First-principles data

CaInLaGa (F-43m, #216) by PBEsol => elastic stiffness coefficient c44 40.57 GPa, orientationally averaged unscreened plasma frequency 4.603 eV, product of resistivity and electron mean free path, averaged over directions 13.03 10⁻¹⁶ Ω m², Poisson's ratio from the Hill-averaged bulk and shear moduli 0.269, longitudinal wave speed cL in a polycrystal 3.842 km s⁻¹, polycrystalline transverse sound velocity 2.160 km s⁻¹
L10 NbIr, uniaxial strain ε = -1% along [100] by HSE06 => average volume per atom 15.5 A^3/atom; vs experiment: unstrained NbIr (P4/mmm): volume 15.68 Å³/atom (diffraction)
CsK2Sb (Fm-3m, #225) by BEEF-vdW => calculated energy band gap 0.84 eV; vs experiment: band gap 1.0 eV (cubic, AlCu2Mn type, p-type)
Sc2GaN3 (P-3m1) by PBEsol => elastic stiffness coefficient c13 102.8 GPa, elastic stiffness coefficient c33 429.5 GPa, elastic stiffness coefficient c44 96.72 GPa, Poisson's ratio from the Hill-averaged bulk and shear moduli 0.272, longitudinal wave speed cL in a polycrystal 8.405 km s⁻¹, polycrystalline transverse sound velocity 4.705 km s⁻¹